* Cl1 I2 Rb3 in P-3m1, same cell size and shape as Cs3ClI2: r2SCANh calculated lowest direct band-gap energy E_dir 4.636 eV
* As1 Cs1 H1 Na1 in P3m1: MS2 calculated lowest direct band-gap energy E_dir 1.418 eV
* Mg3 Nb2 O8 in C2/m, -4.5% [001] uniaxial strain, lateral dimensions fixed: HISS calculated lowest direct band-gap energy E_dir 7.068 eV, strain-induced change in total energy 15.07 meV atom⁻¹, σ (uniaxial, tension positive) -9.416 GPa
* Mg2 O1 Se3 in P21, same cell size and shape as Mg2S3O: DD-PBE0 calculated lowest direct band-gap energy E_dir 1.952 eV
* ordered Zn0.4Cd0.6S0.2Se0.8 in Imm2, (001) biaxial strain, ε = +0.75%: SCAN calculated lowest direct band-gap energy E_dir 1.219 eV
* AgHg2AlO4 in I-42m: HISS (remark: doubtful) calculated lowest direct band-gap energy E_dir 1.597 eV
* P2 Zn1 in I4122, same cell size and shape as CdP2: DFT (r2SCAN) calculated lowest direct band-gap energy E_dir 1.490 eV [experimental value: unstrained P2 Zn1 (P41212): smallest direct gap = 2.46 eV (optical spectra)]
* ScAgO2 in P63/mmc: MS2 calculated lowest direct band-gap energy E_dir 2.896 eV
* Cs2 H9 Rb1 Zn3 in R-3m: HSEsol calculated lowest direct band-gap energy E_dir 1.840 eV
* ordered Sn0.25Si0.75 in P-4m2, external pressure of 1 GPa: GLLB-SC calculated lowest direct band-gap energy E_dir 0.751 eV
* Ag1 Cu1 S1 Se3 Sn1 Sr1 in P1: r2SCAN+D3(BJ) calculated lowest direct band-gap energy E_dir 0.842 eV
* ordered Mg0.2Hg0.8Te in I-4m2: HISS calculated lowest direct band-gap energy E_dir 0.784 eV
* Ga8TeSe7 in P3m1, +1.5% uniaxial strain along [11-20], other dimensions held: HSE06+D3(BJ) calculated lowest direct band-gap energy E_dir 1.374 eV
* Ga3 P2 Sb1 in I-4m2, (001) biaxial strain, ε = +2.4%: HSE03 calculated lowest direct band-gap energy E_dir 0.963 eV [experimental value: Ga3 P2 Sb1 (alloy, F-43m): band gap = 1.7 eV (film, spectroscopic ellipsometry)]
* ilmenite-type CaSnO3, (0001) biaxial strain, ε = -1%: DD-RSH-CAM calculated lowest direct band-gap energy E_dir 6.839 eV
* cubic Cs2NaAlF6 in Fm-3m, +2% biaxial strain in the (001) plane: DD-r2SCANH calculated lowest direct band-gap energy E_dir 12.49 eV
* ordered Rb0.5Li0.5TlBr0.5Cl1.5 in Pm: EV93 calculated lowest direct band-gap energy E_dir 4.050 eV
* ordered Mg0.2Hg0.4Zn0.4Te in R3m: DFT (PBEsol) calculated lowest direct band-gap energy E_dir 0.237 eV
* KRb3Cl4F4 in Amm2: M08-HX calculated lowest direct band-gap energy E_dir 7.843 eV
* Br4 Cl2 Rb2 Zr1 in C2/m: hybrid DFT (HSE06) calculated lowest direct band-gap energy E_dir 4.058 eV
* Be2 Cu1 In1 S4 in I-42m: hybrid DFT (HSE06) calculated lowest direct band-gap energy E_dir 2.877 eV
* Hf1 S3 in P21/m, [100] axis strained uniaxially by +1%: HSE06+D3 calculated lowest direct band-gap energy E_dir 1.969 eV, strain-induced change in total energy 0.582 meV atom⁻¹, σ (uniaxial, tension positive) 1.059 GPa [experimental value: Hf1 S3 (monoclinic ZrSe3-type, P21/m): smallest direct gap = 2.3 eV (nanostructure, UV-vis-NIR absorption)]
* Be1 S4 Zn3 in P-43m, [001] axis strained uniaxially by -0.8%: hybrid DFT (HSE06) calculated lowest direct band-gap energy E_dir 4.007 eV
* Cd3 Hg1 Mg2 Se6 in P3m1: hybrid DFT (HSE06) calculated lowest direct band-gap energy E_dir 1.329 eV